Computed values

- hexagonal magnesium diboride: optB88-vdW average volume per atom 9.6 Å³ per atom [experiment: volume 9.68 Å³/atom (diffraction)]
- RbZnP (No. 194): PET-OMat-S (machine-learned potential) minimum optical phonon frequency ω_min at the Γ point (imaginary modes negative) 48.96 cm-1, κl,avg (300 K) 3.683 W/(m K), in-plane (⊥ c) lattice thermal conductivity at 300 K 4.710 W/(m K), lattice thermal conductivity in the c direction at 300 K 1.629 W/(m K), average lattice thermal conductivity of the isotopically pure crystal at 300 K 3.829 W/(m K)